Computed values

r²SCAN gives LaHfSbO6 (P312) (+1% biaxial strain in the (11-20) plane) a theoretical minimum direct band gap of 4.103 eV.
Experimentally, InP0.4As0.6 (alloy, F-43m) has a band gap of 0.79 eV (film, 77 K, photoluminescence). HSE gives tetragonal ordered InP0.4As0.6 (I-4m2, No. 119) (+1.6% biaxial strain in the (110) plane, other dimensions held) a theoretical minimum direct band gap of 0.532 eV, a strain energy of 5.734 meV/atom and an average in-plane normal stress (+ tensile, − compressive) of 2.121 GPa.
HSE predicts that Ti2PtNiGe2 (R3m) has a theoretical minimum direct band gap of 1.694 eV and a hole effective mass (harmonic mean over directions) of 0.814 m_e.
In the lab, Cd0.6Zn0.4Te (alloy, F-43m) shows a band gap of 1.84 eV (film, 4.5 K, exciton photoluminescence plus binding energy). r²SCAN gives tetragonal ordered Cd0.6Zn0.4Te (I-4m2, No. 119) a theoretical minimum direct band gap of 1.295 eV.
LMBJ gives trigonal B6P3AsSb2 (P3m1, No. 156) a theoretical minimum direct band gap of 1.649 eV.
vdW-DF gives monoclinic Sr2Si3O8 (C2/m, No. 12) a theoretical minimum direct band gap of 4.269 eV.
HSE gives AlAsO4 (Cmcm) a theoretical minimum direct band gap of 5.035 eV.
GW (G0W0@PBE) predicts that monoclinic SnAsS3 (C2/m, No. 12) has a theoretical minimum direct band gap of 2.116 eV and a median optical transition energy E_med of 4.584 eV.
HSE gives trigonal Sr2MgSe3 (P-3m1, No. 164) a theoretical minimum direct band gap of 3.241 eV, a Hill shear modulus of 27.82 GPa, a Young's modulus (Voigt–Reuss–Hill average) of 70.42 GPa, an elastic constant C11 of 81.12 GPa, an elastic constant C12 of 35.10 GPa and an elastic constant C13 of 32.36 GPa.
HSE06+D3(BJ) predicts that C4H5F2NO2 (P21/c) (at 4.5 GPa) has a theoretical minimum direct band gap of 7.242 eV and a hole effective mass (harmonic mean over directions) of 7.090 m_e.
GW (G0W0@HSE06) gives monoclinic CuNCO (P21/m, No. 11) (-0.75% biaxial strain in the (001) plane) a theoretical minimum direct band gap of 5.103 eV.
PBE0 gives monoclinic C8H10O4 (P21, No. 4) a theoretical minimum direct band gap of 7.470 eV.
HSE06+D3(BJ) predicts that triclinic C6H6N4O2 (P-1, No. 2) has a theoretical minimum direct band gap of 3.991 eV.
DD-RSH-CAM gives orthorhombic Cs4Li2PBi (Amm2, No. 38) a theoretical minimum direct band gap of 1.489 eV and a median optical transition energy E_med of 3.522 eV.
GGA-PBEsol gives cubic NaYCo4O8 (F-43m, No. 216) a theoretical minimum direct band gap of 0.900 eV.
DFT-LDA gives orthorhombic Ga3Al2P4Sb (Imm2, No. 44) (+1.5% biaxial strain in the (001) plane) a theoretical minimum direct band gap of 0.722 eV.